We ran GW (G0W0 from PBEsol) on O3-NaRhO2 (R-3m) (-4.5% biaxial strain in the (0001) plane) and found that its calculated minimum direct energy gap is 2.677 eV. When unstrained NaRhO2 (R-3m) is measured, the band gap is 1.8 eV (298 K, UV-vis diffuse reflectance).
We ran PBE on rock-salt CaTe (Fm-3m) and found that its directional harmonic mean hole mass ⟨1/m_h*⟩⁻¹ is 0.322 mₑ.
When Ge is calculated with PBE, the isotropic Poisson ratio (VRH) is 0.198, the Vickers hardness (empirical model) is 6.800 GPa, the polycrystalline longitudinal elastic wave velocity v_l is 4.867 km/s, the S-wave velocity of the polycrystalline material is 2.987 km/s and the Debye temperature from elastic wave velocities is 340.8 K. When it is measured, the Poisson's ratio is 0.278 (diamond cubic, 125 to 375 K), the microindentation hardness is 800 kgf/mm² (single crystal), the longitudinal speed of sound is 5.41 km/s, the transverse speed of sound is 3.26 km/s and the Debye temperature is 370 K (diamond).
When Ca3NSb (Pm-3m) (+3.6% uniaxial strain along [001], other dimensions held) is calculated with PBE, the E_strained − E_unstrained is 10.25 meV/atom and the σ (uniaxial, tension positive) is 3.776 GPa.
When the Nb-Cu compound NbCu (#194) is calculated with PET-OMAD-S (machine-learned potential), the elastic modulus C11 is 156.8 GPa, the elastic modulus C12 is 176.7 GPa, the elastic modulus C13 is 140.4 GPa, the elastic modulus C33 is 191.2 GPa and the elastic modulus C44 is 71.40 GPa.
When B1 BaTe is calculated with GW (G0W0 from PBEsol), the calculated minimum direct energy gap is 2.815 eV.
We ran PBEsol on the zirconium molybdenum silicide ZrMoSi₂ (#166) and found that its product of resistivity and electron mean free path, averaged over directions is 14.43 10⁻¹⁶ Ω m², its ab-plane ρ × λ is 11.13 10⁻¹⁶ Ω m², its (ρλ)_c is 35.30 10⁻¹⁶ Ω m², its isotropic Poisson ratio (VRH) is 0.369, its polycrystalline longitudinal elastic wave velocity v_l is 5.910 km/s and its S-wave velocity of the polycrystalline material is 2.697 km/s.
We ran LDA on the platinum silicide Pt₂Si₃ (#164) and found that its electronic density of states near the Fermi level (within about 0.2 eV) is 0.429 states/eV per atom.
When the rubidium palladium carbide Rb₂PdC₂ (#164) is calculated with PBEsol, the elastic modulus C44 is 4.99 GPa and the isotropic Poisson ratio (VRH) is 0.314.
We ran PBE on the indium aluminum nitride InAlN₂ (#160) (+1.6% biaxial strain in the (0001) plane, other dimensions held) and found that its directional harmonic mean hole mass ⟨1/m_h*⟩⁻¹ is 0.319 mₑ.
When MgGeN₂ (#156) is calculated with r2SCAN, the V/N is 11.9 Å3/atom.
When the Hf-Au-Al compound HfAu₂Al (#225) (on the lattice of HfAu2In) is calculated with PBEsol, the ⟨d_NN⟩ is 2.895 angstrom and the average Al-site bond length (8 nearest neighbors) is 2.895 angstrom.
When antifluorite Li2Te (Fm-3m) is calculated with PET-OMat-S (machine-learned potential), the Tr(κ_L)/3 at 300 K is 6.948 W/mK and the isotopically pure lattice thermal conductivity κ_pure at 300 K, averaged over x, y and z is 7.429 W/mK.
We ran SevenNet-0 (machine-learned potential) on HfZr2N3 (P-3m1) and found that its V/N is 12.1 Å3/atom.
When the gallium aluminum nitride GaAlN₂ (#156) is calculated with PET-MAD-S 1.6 (machine-learned potential), the V/N is 10.9 Å3/atom.
When CaCN₂ (#166) (+4.5% uniaxial strain along [0001]) is calculated with PBEsol (remark: without LO-TO splitting), the highest phonon wavenumber at q = 0 (without LO–TO splitting) is 2033 1/cm. In experiments on unstrained CaCN2 (R-3m), the highest zone-centre phonon is 2031 cm⁻¹ (powder, IR absorption).
We ran r2SCANh on vacancy-ordered double perovskite ZrRb₂Cl₆ and found that its calculated band-gap energy is 4.79 eV.
We ran PBEsol on delafossite AlCuO₂ (#166) (-3% biaxial strain in the (0001) plane, other dimensions held) and found that its E_strained − E_unstrained is 23.58 meV/atom and its half-trace of the in-plane stress tensor (compression negative) is -13.11 GPa.
When the zirconium tantalum tungsten nitride Zr₂TaWN₂ (#99) is calculated with r2SCAN, the V/N is 14.8 Å3/atom.
When the scandium indium nitride ScInN₂ (#156) is calculated with PBEsol, the a is 3.530 angstrom, the unit-cell parameter c is 5.447 angstrom, the volumetric mass density is 5.305 g/cm3, the ⟨d_NN⟩ is 2.107 angstrom, the shortest In–neighbor distance in the first coordination shell is 2.145 angstrom and the longest In–X distance (X = first-shell neighbor) is 2.174 angstrom.
When the lead zinc sulfide PbZnS₂ (#186) is calculated with PBEsol, the electron band mass is 0.41 mₑ.
We ran PBEsol on the magnesium gold antimonide MgAuSb (#216) and found that its a is 6.451 angstrom, its volumetric mass density is 8.487 g/cm3, its ⟨d_NN⟩ is 2.793 angstrom and its mean nearest-neighbour (NN) distance of gold for a coordination number of 8 is 2.793 angstrom.
When the rubidium yttrium sulfide RbYS₂ (#166) is calculated with PBEsol, the V/N is 26.4 Å3/atom. When RbYS2 (R-3m) is measured, the volume is 26.95 Å³/atom (302 K, diffraction).
We ran PBE+D3(BJ) on wurtzite CdS (P63mc) (+0.5% biaxial strain in the (0001) plane) and found that its V/N is 25.0 Å3/atom. In the lab, unstrained CdS (P63mc) shows a volume of 25.12 Å³/atom (diffraction).
We ran PBEsol on HfNiGe (F-43m) and found that its elastic modulus C44 is 93.90 GPa, its isotropic Poisson ratio (VRH) is 0.261, its polycrystalline longitudinal elastic wave velocity v_l is 5.140 km/s, its S-wave velocity of the polycrystalline material is 2.925 km/s and its Debye temperature from elastic wave velocities is 383.2 K.
When GeC (#166) is calculated with PBEsol, the elastic modulus C13 is 35.98 GPa, the elastic modulus C33 is 420.9 GPa, the elastic modulus C44 is 98.09 GPa, the isotropic Poisson ratio (VRH) is 0.179, the polycrystalline longitudinal elastic wave velocity v_l is 7.716 km/s and the S-wave velocity of the polycrystalline material is 4.826 km/s.
We ran PBEsol on AgHF₂ (#166) and found that its softest optical mode frequency at q = 0 (negative if unstable) is 108.1 1/cm, its ⟨ε_∞⟩ is 2.477 and its orientationally averaged refractive index in the long-wavelength limit is 1.574.
When the Pd-Rh compound PdRh (#123) is calculated with MACE-MPA-0 (machine-learned potential), the mixing enthalpy (reference states: Pd and Rh, both in space group Fm3̄m) is 105.2 meV/atom.
When the lithium palladium oxide Li₂PdO₂ (#71) (-0.75% uniaxial strain along [010]) is calculated with LAK (remark: doubtful), the directional harmonic mean hole mass ⟨1/m_h*⟩⁻¹ is 2.403 mₑ.
When the Li-Cu-Al compound LiCu₂Al (#225) (on the lattice of LiAg2Al) is calculated with LDA, the electronic density of states near the Fermi level (within about 0.2 eV) is 0.306 states/eV per atom, the avg. Fermi velocity v_F is 10.59 10⁵ m/s, the Hill-averaged shear modulus G_H is 26.79 GPa, the Young's modulus (Voigt–Reuss–Hill average) is 64.05 GPa, the elastic modulus C11 is 50.04 GPa and the elastic modulus C12 is 27.57 GPa.
When zinc-blende ZnS (F-43m) (+2.4% biaxial strain in the (001) plane) is calculated with PBEsol (remark: doubtful), the half-trace of the in-plane stress tensor (compression negative) is 1.847 GPa.
When C15 Zn₂Zr (-2% uniaxial strain along [001]) is calculated with PBE, the electronic density of states near the Fermi level (within about 0.2 eV) is 1.219 states/eV per atom.